According to PBE, a neutral boron interstitial in B2NP [R3m, #160] (pure-element reservoirs, 28-atom supercell) (remark: doubtful: it includes the strain energy of another functional's geometry) has an E_form of 2.19 eV.
At the PBEsol level, a neutral antimony-on-gallium antisite (next to 4 Sb) in Ga3AsSb2 [I-4m2, #119] (pure-element reservoirs, 30-atom supercell) shows an E_form of 1.87 eV.
In experiments on ZrSi (Pnma), a = 6.968, b = 3.778, c = 5.291 Å (diffraction, on the paper's own axes). According to PBEsol, alpha-zirconium monosilicide has an a-axis length of 6.942 Å, a lattice constant b of 3.774 Å and a c of 5.276 Å.
At the PET-MAD-S 1.6 (machine-learned potential) level, ordered In0.5Ga0.5Sb0.75P0.25 [R3m, #160] shows an incompressibility of 47 GPa.